Computed values

Within DFT-r2SCAN, FeHfGe [I4/mmm, tetragonal] is found to have an a of 3.730 Å, a lattice parameter c of 13.72 Å, a mass density of 10.68 g/cm3, a ⟨dNN⟩ of 2.602 Å and a shortest nearest-neighbor distance of 2.549 Å. Within DFT-r2SCAN, ε-HFeO2 is found to have an a of 3.011 Å, a unit-cell parameter b of 4.444 Å, a lattice parameter c of 5.000 Å, a mass density of 4.410 g/cm3, a ⟨dNN⟩ of 1.398 Å and a shortest nearest-neighbor distance of 1.008 Å. Experimentally, HFeO2 (Pmn21) has a = 2.994, b = 4.432, c = 4.937 Å (diffraction, on the paper's own axes). Experimentally, HFeO2 (goethite (α), Pnma) has a density of 4.3 g/cm³ (natural mineral). A (11-20) slab of Bi6AuPd [R-3, rhombohedral] (7.0 Å film) was studied in DFT-r2SCAN, where its E_vac − EF equals 4.2 eV. A (11-20) slab of ZnIrSr2 [R3m, rhombohedral] (6.5 Å film) was studied in r2SCAN+SOC, where its E_vac − EF equals 2.9 eV. Within r2SCAN+D3(BJ)+SOC, the (110) surface of IrRhZnSi [F-43m] (4.2 Å film) is found to have a calculated energy gap of 0.0 eV. A neutral magnesium-on-tin antisite (MgSn) in SnAg3Mg4 [R-3m, rhombohedral] (32-atom cell, from the pure elements) was studied in DFT (LDA) (remark: doubtful: it includes the strain energy of another functional's geometry), where its ΔEf equals 0.2 eV. Within OFR2, a neutral tantalum-on-silicon antisite (TaSi) (site 3 of 4) in TaSi2C3 [Cm, monoclinic] (36-atom cell) is found to have a DOS near EF (about ±0.4 eV) of 0.244 states/eV per atom. Substitutional antimony on the selenium site (SbSe) (site 1 of 3) in ordered WS0.5Se1.5 [Pmm2, orthorhombic] (1 in 12) was studied in r2SCAN+D3(BJ), where its energy of substitution equals 2.4 eV. Substitutional tin on the phosphorus site (SnP) (site 4 of 5) in Al2In4P5Sb [P1, triclinic] (1 in 10) was studied in DFT-r2SCAN (remark: doubtful: the moment doesn't fit the electron count, so bands are partly filled on this k-mesh), where its net spin magnetic moment per cell equals 0.556 Bohr magnetons and its maximum atom-resolved spin moment equals 0.104 Bohr magnetons. Within HISS, a (1 0 0) slab of CuGdO3 [Pnma, orthorhombic] (12.5 Å film) is found to have a calculated energy gap of 2.0 eV. Within DFT-HSE06, Zn2Cd2KAs3 [R-3m, rhombohedral] is found to have a calculated lowest direct bandgap of 0.507 eV. A neutral missing iron atom (VFe) in FeCa2SbO6 [P21/c, monoclinic] (40-atom cell) was studied in DD-RSH-CAM (remark: not the ground state; doubtful), where its calculated largest spacing between adjacent energy levels near the Fermi level equals 2.737 eV. Within TM, substitutional cobalt on the platinum site (CoPt) in Pt3Ru3MoTa [P-6m2, hexagonal] (1 in 9) (remark: doubtful: it includes the strain energy of another functional's geometry) is found to have an energy of substitution of 0.6 eV. ordered Ba0.5Ca0.5Au [P4/mmm, tetragonal] was studied in MACE-MPA-0 (machine-learned potential), where its C44 equals 14.98 GPa, its νH equals 0.289, its longitudinal acoustic velocity (polycrystalline average) equals 2.625 km s⁻¹, its transverse wave speed cT in a polycrystalline solid equals 1.431 km s⁻¹ and its Debye characteristic temperature from elastic data equals 155.8 K. Mn substituting for Ir (8-fold site) in Hf4Ir3Cu [I4/mmm] (1 in 12) was studied in SOGGA, where its DOS near EF (about ±0.4 eV) equals 0.595 states/eV per atom. Within r2SCAN+SOC, a (0 0 1) slab of Zr2BN [Cmcm, orthorhombic] (8.0 Å film) is found to have an E_vac − EF of 3.2 eV. Within DFT-HSE06, a (10-11) slab of Sn4SbP2 [R-3m, rhombohedral] (7.0 Å film) is found to have an E_vac − EF of 4.6 eV. A (0 1 0) slab of Al2O3 [C2/c, monoclinic] (11.5 Å film) was studied in DFT-PBEsol, where its calculated energy gap equals 3.5 eV. In experiments on bulk Al2O3 (α, R-3c), the band gap is 8.8 eV (direct). Within DFT-r2SCAN, Ga6P5As [C2, monoclinic] is found to have an incompressibility of 85 GPa. WUB4 [Cmmm, orthorhombic] was studied in DFT (LDA) (remark: doubtful), where its magnetic moment per atom equals 0.0 μB/atom. Ni substituting for Cu in θ-CuGa2 [P4/mmm] (1 in 8) was studied in OFR2, where its DOS near EF (about ±0.4 eV) equals 0.272 states/eV per atom. Within BEEF-vdW, a neutral missing nitrogen atom (VN) (site 5 of 6) in NbTiZr4N6 [P3m1, trigonal] (48-atom cell) is found to have a DOS near EF (about ±0.4 eV) of 0.387 states/eV per atom. Within DFT-PBEsol, Se substituting for O (10-fold site) in SrUO4 [R-3m] (1 in 16) is found to have an a of 4.216 Å, a lattice parameter c of 17.72 Å, an average of the 10 shortest interatomic distances from the doping site of 2.940 Å and a relative change in mean atomic volume of 12.62 %. Within HSE12s, InTe [Fm-3m] is found to have a DOS near EF (about ±0.4 eV) of 0.401 states/eV per atom. Within DFT-PBEsol, a neutral copper-on-palladium antisite (CuPd) (site 1 of 5) in CuPd14Mn [P4/mmm, tetragonal] (32-atom cell, from the pure elements) is found to have a ΔEf of -0.2 eV. Within DFT-HSE06, CaFeCoC2 [I-4m2] is found to have a C33 of 202.4 GPa, a C44 of 33.23 GPa and a νH of 0.253. Within revPBE0, a neutral Sb vacancy (11-fold site) in Cs2Sb [Pnma] (48-atom cell) is found to have a net spin magnetic moment per cell of 1 Bohr magnetons. Substitutional arsenic on the aluminum site (AsAl) (12-fold site) in Al10Mn3 [P63/mmc, hexagonal] (1 in 20) was studied in PET-OMat-S (machine-learned potential), where its energy of substitution equals 0.5 eV. ZnSe [Pmmn, orthorhombic] was studied in PET-OMAD-S (machine-learned potential), where its V/N equals 24 A^3/atom. When ZnSe (F-43m) is measured, the volume is 22.55 Å³/atom (diffraction). Within r2SCAN+rVV10, a neutral missing cobalt atom (VCo) (next to 10 Co and 2 Mn) in Co7Mn [Fm-3m, cubic] (32-atom cell, Co-rich) is found to have a ΔEf of 1.9 eV. Pd12Sc3Sb [P4/mmm, tetragonal] was studied in GAM, where its DOS near EF (about ±0.4 eV) equals 0.456 states/eV per atom. Within HSE12s, a (1 0 1) slab of Ir4Sc2Mg2B [I4/mmm, tetragonal] (14.0 Å film) is found to have an E_vac − EF of 4.1 eV.